Calculated properties

compound & space group & system & method & remark & result & measured \\
\hline
Ti$_2$GeSiO$_8$ & C2 & neutral oxygen vacancy (V$_{\mathrm{O}}$) (site 2 of 4), cell size N$_{atoms}$ = 24 & r2SCAN & - & theoretical widest gap in the density of states around E$_F$ 3.048 eV; theoretical gap between the highest occupied and lowest unoccupied levels 3.048 eV & - \\
Si5GeN8 & Pm & - & HSE06@PBE & - & theoretical widest gap in the density of states around E$_F$ 5.636 eV; theoretical gap between the highest occupied and lowest unoccupied levels 5.636 eV & - \\
antifluorite lithium sulfide & Fm$\bar{3}$m & neutral sulfur vacancy (V$_{\mathrm{S}}$), cell size N$_{atoms}$ = 48 & PBEsol & - & theoretical widest gap in the density of states around E$_F$ 1.846 eV; theoretical gap between the highest occupied and lowest unoccupied levels 1.212 eV & - \\
GeSi$_3$O$_8$ & C2 & boron dopant on a silicon site (B$_{\mathrm{Si}}$) (site 2 of 2), 1/6 substitution & PBEsol & - & theoretical widest gap in the density of states around E$_F$ 4.532 eV; theoretical gap between the highest occupied and lowest unoccupied levels 0.173 eV & - \\
Mg$_2$GeSiN$_4$ & Pc & neutral nitrogen vacancy (V$_{\mathrm{N}}$) (site 4 of 4), cell size N$_{atoms}$ = 32 & PBE & - & theoretical widest gap in the density of states around E$_F$ 1.732 eV; theoretical gap between the highest occupied and lowest unoccupied levels 0.335 eV & - \\
SiGe & P3m1 & carbon dopant on a germanium site (C$_{\mathrm{Ge}}$) (next to 3 Ge and 1 Si), 1/27 substitution & PBE0 & - & theoretical widest gap in the density of states around E$_F$ 1.874 eV; theoretical gap between the highest occupied and lowest unoccupied levels 1.874 eV & Si0.5Ge0.5 (alloy, amorphous): optical gap 1.43 eV (film, hydrogenated a-Si,Ge:H, about 50 at.% Ge, magnetron sputtered, Tauc plot) \\
Cu$_2$WP$_2$Cl$_2$ & - & niobium dopant on a tungsten site (Nb$_{\mathrm{W}}$) in a sheet, 1/4 substitution & HSE06 & - & theoretical widest gap in the density of states around E$_F$ 1.077 eV; theoretical gap between the highest occupied and lowest unoccupied levels 1.077 eV; total spin magnetic moment of the cell 1 μB; highest spin magnetic moment among all atomic sites 0.194 μB & - \\
Ga$_3$AlP$_4$ & P1 & - & HSE06@PBE & - & theoretical widest gap in the density of states around E$_F$ 2.269 eV; theoretical gap between the highest occupied and lowest unoccupied levels 2.269 eV & - \\
zinc-blende ZnS & F-43m & - & PBE & - & theoretical widest gap in the density of states around E$_F$ 2.224 eV; theoretical gap between the highest occupied and lowest unoccupied levels 2.224 eV & band gap 3.68 eV (zincblende, 300 K) \\
GeSb$_2$S$_4$ & R3m & gallium dopant on a germanium site (Ga$_{\mathrm{Ge}}$), 1/4 substitution & rev-vdW-DF2 & - & theoretical widest gap in the density of states around E$_F$ 0.406 eV; theoretical gap between the highest occupied and lowest unoccupied levels 0.000 eV & - \\
aluminum phosphate & I$\bar{4}$ & neutral phosphorus-on-aluminum antisite defect (P$_{\mathrm{Al}}$), (001)-oriented, in-plane biaxial strain of -1%, supercell size 48 atoms & HSE06@PBE & - & theoretical widest gap in the density of states around E$_F$ 4.120 eV; theoretical gap between the highest occupied and lowest unoccupied levels 4.120 eV & undoped AlPO4 (phase not stated): optical gap 8.1 eV \\
dolomite-type MgCdC2O6 & R-3 & Ca substituting for Mg, 1 in 4 & PBE0@PBE & - & theoretical widest gap in the density of states around E$_F$ 6.273 eV; theoretical gap between the highest occupied and lowest unoccupied levels 6.273 eV & - \\
willemite-II silicon nitride & - & - & HSE06@PBE & - & theoretical widest gap in the density of states around E$_F$ 5.559 eV; theoretical gap between the highest occupied and lowest unoccupied levels 5.559 eV & Si3N4 (amorphous): band gap 5.0 eV (approximate value) \\
ZrSiC$_2$ & P3m1 & - & HSEsol & - & theoretical widest gap in the density of states around E$_F$ 0.951 eV; theoretical gap between the highest occupied and lowest unoccupied levels 0.951 eV & - \\
GaAlAs$_2$ & P1 & neutral gallium-on-aluminum antisite defect (Ga$_{\mathrm{Al}}$) (site 2 of 2), cell size N$_{atoms}$ = 36 & HSE06 & - & theoretical widest gap in the density of states around E$_F$ 1.747 eV; theoretical gap between the highest occupied and lowest unoccupied levels 1.747 eV & - \\
indium monotelluride & - & 2D slab & PBEsol & - & theoretical widest gap in the density of states around E$_F$ 1.459 eV; theoretical gap between the highest occupied and lowest unoccupied levels 1.459 eV & - \\
half-Heusler LiMgP & F-43m & As substituting for P, 1 in 16 & HSE06@PBE & - & theoretical widest gap in the density of states around E$_F$ 2.156 eV; theoretical gap between the highest occupied and lowest unoccupied levels 2.156 eV & undoped LiMgP (cubic MgAgAs type (C1b, half-Heusler), F-43m): band gap 2.3 eV (powder, 300 K, UV-Vis diffuse reflectance) \\
ScInN2 & P-3m1 & neutral N vacancy (next to 6 Sc), 36-atom cell & PBEsol & - & theoretical widest gap in the density of states around E$_F$ 0.417 eV; theoretical gap between the highest occupied and lowest unoccupied levels 0.000 eV & - \\
thortveitite-type magnesium pyroarsenate & - & bismuth dopant on an arsenic site (Bi$_{\mathrm{As}}$), 1/6 substitution & HSE06+D3(BJ)-ATM & - & theoretical widest gap in the density of states around E$_F$ 3.606 eV; theoretical gap between the highest occupied and lowest unoccupied levels 3.606 eV & - \\
Ga$_5$AlN$_6$ & P3m1 & silicon dopant on a gallium site (Si$_{\mathrm{Ga}}$) (site 2 of 5), 6.67% Si-doped & PBEsol & - & theoretical widest gap in the density of states around E$_F$ 1.824 eV; theoretical gap between the highest occupied and lowest unoccupied levels 0.000 eV & - \\
HInO$_2$ & Pmn2$_1$ & neutral indium vacancy (V$_{\mathrm{In}}$), cell size N$_{atoms}$ = 32 & HSE06+D3(BJ) & doubtful & theoretical widest gap in the density of states around E$_F$ 1.651 eV & HInO2 (Pmn21): optical gap 3.7 eV (at an unstated temperature, by diffuse reflectance, on a powder) \\
sinoite (disilicon dinitride oxide) & - & antimony dopant on a silicon site (Sb$_{\mathrm{Si}}$), 1/12 substitution & PBE0@PBE & doubtful & theoretical widest gap in the density of states around E$_F$ 2.332 eV & - \\
GeSiC$_2$ & R3m & neutral carbon interstitial (C$_{\mathrm{i}}$), cell size N$_{atoms}$ = 28 & r2SCAN & - & theoretical widest gap in the density of states around E$_F$ 0.827 eV; theoretical gap between the highest occupied and lowest unoccupied levels 0.334 eV & - \\
Cd$_2$SeTe & P3m1 & - & HSE06@PBE & - & theoretical widest gap in the density of states around E$_F$ 0.757 eV; theoretical gap between the highest occupied and lowest unoccupied levels 0.757 eV & - \\
AlCl3 & - & Ge substituting for Al in a sheet, 25% Ge & HSE06+D3(BJ) & - & theoretical widest gap in the density of states around E$_F$ 3.694 eV; theoretical gap between the highest occupied and lowest unoccupied levels 1.037 eV; total spin magnetic moment of the cell 1 μB; highest spin magnetic moment among all atomic sites 0.291 μB & - \\
CaSrF4 & R-3m & neutral F interstitial, 24-atom cell & PBE & - & theoretical widest gap in the density of states around E$_F$ 6.688 eV; theoretical gap between the highest occupied and lowest unoccupied levels 0.396 eV & - \\
Pb$_2$SnTiO$_6$ & P4mm & neutral lithium interstitial (Li$_{\mathrm{i}}$), cell size N$_{atoms}$ = 30 & revPBE & - & theoretical widest gap in the density of states around E$_F$ 2.172 eV; theoretical gap between the highest occupied and lowest unoccupied levels 0.000 eV & - \\
HgMgS2 & P3m1 & neutral S vacancy (next to 3 Hg and 1 Mg), 36-atom cell & HSEsol & - & theoretical widest gap in the density of states around E$_F$ 2.185 eV; theoretical gap between the highest occupied and lowest unoccupied levels 2.185 eV & - \\
Mg3TeO6 & R-3 & neutral Te-on-Mg antisite, 40-atom cell & PBE+D3(BJ) & - & theoretical widest gap in the density of states around E$_F$ 2.001 eV; theoretical gap between the highest occupied and lowest unoccupied levels 0.660 eV & - \\
In3Al5Sb8 & Pm & As substituting for Sb (site 4 of 8), 1 in 16 & HSE06@PBE & - & theoretical widest gap in the density of states around E$_F$ 0.836 eV; theoretical gap between the highest occupied and lowest unoccupied levels 0.836 eV & - \\
In$_2$PAs & P$\bar{4}$m2 & - & PBE0 & - & theoretical widest gap in the density of states around E$_F$ 1.503 eV; theoretical gap between the highest occupied and lowest unoccupied levels 1.503 eV & - \\
Mg$_2$BeCd$_2$Te$_5$ & Cm & antimony dopant on a tellurium site (Sb$_{\mathrm{Te}}$) (site 3 of 5), 1/15 substitution & PBE & - & theoretical widest gap in the density of states around E$_F$ 1.213 eV; theoretical gap between the highest occupied and lowest unoccupied levels 0.000 eV & - \\